Computed values

In the lab, TiN (fcc, Fm-3m) shows a resistivity of 21.7 μΩ cm (293 K). DFT (r2SCAN) gives hexagonal titanium mononitride [P63/mmc, #194] (initially P63/mmc) a bulk resistivity at room temperature of 19 μΩ·cm.

hybrid DFT (HSE06) predicts that orthorhombic Br3ClIn2Se [Fmm2, #42] has a ρ of 3.907 g/cm³, a nearest-neighbor distance averaged over all atoms of 2.787 Å, an a of 8.686 Å, a b of 10.56 Å, a c of 10.82 Å and a mean nearest-neighbor distance d_NN(Cl) of 2.432 Å.

DFT (PBEsol) predicts that V2MoRh [Fm-3m] has an E_form of -0.2 eV/atom.

SCAN+rVV10 predicts that orthorhombic B3N2P [Imm2, #44] (-1.5% (100) biaxial strain) has a V/N of 7 A^3/atom.

PET-OMat-S+D3(BJ) (machine-learned potential) predicts that rhombohedral HgS3Zn2 [R3m, #160] has an E_form of -0.6 eV/atom.

HISS gives ZrNiCuSi2 [I-4m2] a lowest optical phonon frequency at Γ (imaginary shown as negative) of 169.5 cm^-1.

DFT (LDA) predicts that cubic IrMo2Ti [F-43m, #216] has a V/N of 15 A^3/atom.

DFT (r2SCAN) predicts that TiNbNi8Ga2 [P-1] has a ρ of 8.693 g/cm³, a nearest-neighbor distance averaged over all atoms of 2.506 Å, an a of 4.483 Å, a b of 5.843 Å, a c of 6.354 Å and a mean separation ⟨d⟩ between titanium and its 12 closest neighbors of 2.561 Å.

hybrid DFT (HSE06) predicts that orthorhombic AsCa2ClMg2S2 [Imm2, #44] has a lowest optical phonon frequency at Γ (imaginary shown as negative) of -101.0 cm^-1.

DFT (PBEsol) predicts that monoclinic ordered LiAlS0.5Se1.5 [C2, #5] has a V/N of 22 A^3/atom.

In the lab, Sr2Ge (Pnma) shows a volume of 33.67 Å³/atom (diffraction). OFR2 gives cubic distrontium germanide [Fm-3m, #225] a V/N of 36 A^3/atom.

optPBE-vdW predicts that Ca4SnPbTe6 [C2/m] has a calculated bandgap of 1.4 eV.

DFT (PBEsol) gives orthorhombic CNTaW [Pmn21, #31] a bulk modulus of 375 GPa.

optB88-vdW gives tetragonal AgCa2Cd [P4/mmm, #123] a V/N of 26 A^3/atom.

DFT (r2SCAN) gives Ge5Si2C [Cmm2] (at 16 GPa) a d_max from C to its first coordination shell of 2.025 Å and a volume change of -12.06 %.

DFT (r2SCAN) gives orthorhombic PtRuW2 [Cmmm, #65] an electron-phonon interaction constant lambda of 0.400 and an electron mean free path at room temperature of 9.882 nm.

PBEsol+DMFT predicts that tetragonal Pt5Rh [P4/mmm, #123] has a maximum dynamically screened moment of a d shell in the paramagnetic state of 0.252 Bohr magnetons, a max. d-shell μ_inst of 1.288 Bohr magnetons and a quasiparticle mass enhancement of 1.068.

DFT (r2SCAN) predicts that tetragonal AlRh3 [I4/mmm, #139] (in the Ag3Al lattice) has a nearest-neighbor distance averaged over all atoms of 2.854 Å and an average Rh-site bond length (12 nearest neighbors) of 2.865 Å.

rVV10 gives monoclinic BiS2SeY [P2/m, #10] a bulk modulus of 36 GPa.

r2SCAN-L gives orthorhombic Mn2TaZr [Cmmm, #65] an electronic DOS in a window of about ±0.4 eV centered on the Fermi energy of 0.835 states/eV per atom, a near-E_F spin polarization of -35.60 % and a largest local magnetic moment (spin contribution) of 0.429 Bohr magnetons.

DFT (r2SCAN) predicts that monoclinic LaO10Pd4Y3 [Pm, #6] (+1.2% (001) biaxial strain) has an energy relative to the unstrained structure of 2.643 meV atom⁻¹ and an average in-plane normal stress (+ tensile, − compressive) of 2.677 GPa.

HSE12 gives orthorhombic AgRb2Sb [Cmcm, #63] a calculated bandgap of 2.0 eV.

HSE12s+SOC predicts that K2Ag2TiS4 [C222] has a calculated minimum direct band gap of 3.090 eV and a hole effective mass (harmonic mean over directions) of 0.764 m0.

hybrid DFT (HSE06) predicts that monoclinic Ag2BiSbSe4 [P2/m, #10] has a calculated minimum direct band gap of 1.167 eV.